According to PET-OMat-S (machine-learned potential), scheelite CaWO4 has a polycrystalline shear modulus in the Voigt-Reuss-Hill approximation of 17.96 GPa, a polycrystalline Young's modulus (Hill) of 49.80 GPa, an elastic constant C11 of 126.6 GPa, an elastic constant C12 of 65.19 GPa, an elastic constant C13 of 42.02 GPa and an elastic constant C33 of 113.8 GPa. In the lab, it shows a shear modulus of 37.4 GPa (scheelite, single crystal, 298 K, isotropic average), a Young's modulus of 96 GPa, a C11 of 143 GPa (single crystal, 293 K), a C12 of 55.4 GPa (single crystal, 293 K), a C13 of 56.2 GPa (at 300 K) and a C33 of 125 GPa (scheelite, single crystal, 298 K).
At the PET-OMat-S (machine-learned potential) level, K4CdP2 (No. 166) shows a polycrystalline shear modulus in the Voigt-Reuss-Hill approximation of 7.84 GPa, a polycrystalline Young's modulus (Hill) of 20.21 GPa, an elastic constant C11 of 27.91 GPa, an elastic constant C12 of 8.80 GPa, an elastic constant C13 of 8.64 GPa and an elastic constant C33 of 36.68 GPa.
At the PET-OMat-S (machine-learned potential) level, ordered CdS0.75Te0.25 (No. 25) shows a polycrystalline shear modulus in the Voigt-Reuss-Hill approximation of 16.17 GPa, a polycrystalline Young's modulus (Hill) of 43.53 GPa, a highest Gamma-point phonon wavenumber of the calculated cell of 265.5 1/cm, a polycrystalline Poisson's ratio ν (Hill average) of 0.346, a speed of sound (longitudinal, polycrystalline) of 3.736 km/s and a S-wave velocity of the polycrystalline material of 1.814 km/s.
At the PET-OMat-S+D3(BJ) (machine-learned potential) level, GaAlB2N4 (Cm) shows a polycrystalline shear modulus in the Voigt-Reuss-Hill approximation of 162.4 GPa and a polycrystalline Young's modulus (Hill) of 400.5 GPa.
According to PET-OMat-S (machine-learned potential), Sc2GaN3 (No. 71) has a polycrystalline shear modulus in the Voigt-Reuss-Hill approximation of 113.0 GPa, a polycrystalline Young's modulus (Hill) of 283.8 GPa, a polycrystalline Poisson's ratio ν (Hill average) of 0.256, a speed of sound (longitudinal, polycrystalline) of 8.254 km/s, a S-wave velocity of the polycrystalline material of 4.725 km/s and an elastic Debye temperature θ_D of 702.1 K.
According to PET-MAD-S 1.6 (machine-learned potential), La3Au4Sn4 (No. 71) has a polycrystalline shear modulus in the Voigt-Reuss-Hill approximation of 29.43 GPa, a polycrystalline Young's modulus (Hill) of 77.65 GPa and a highest Gamma-point phonon wavenumber of the calculated cell of 178.8 1/cm.
At the GFN1-xTB (tight binding) level, ordered Si0.25Ge0.75 (No. 115) shows a polycrystalline shear modulus in the Voigt-Reuss-Hill approximation of 36.19 GPa, a polycrystalline Young's modulus (Hill) of 93.09 GPa, an alloy formation energy referenced to the Fd-3m phases of silicon and germanium of -34.94 meV/atom, a polycrystalline Poisson's ratio ν (Hill average) of 0.286, a speed of sound (longitudinal, polycrystalline) of 5.297 km/s and a S-wave velocity of the polycrystalline material of 2.900 km/s.
According to PBEsol+D3, ordered Cd0.2Hg0.8Te (No. 119) (remark: doubtful) has a polycrystalline shear modulus in the Voigt-Reuss-Hill approximation of 11.68 GPa, a polycrystalline Young's modulus (Hill) of 32.48 GPa, an elastic constant C11 of 68.52 GPa, an elastic constant C12 of 34.45 GPa, an elastic constant C13 of 45.31 GPa and an elastic constant C33 of 58.05 GPa. When Cd0.2Hg0.8Te (alloy, F-43m) is measured, the Young's modulus is 48.1 GPa (single crystal, (111) face, Bridgman-grown).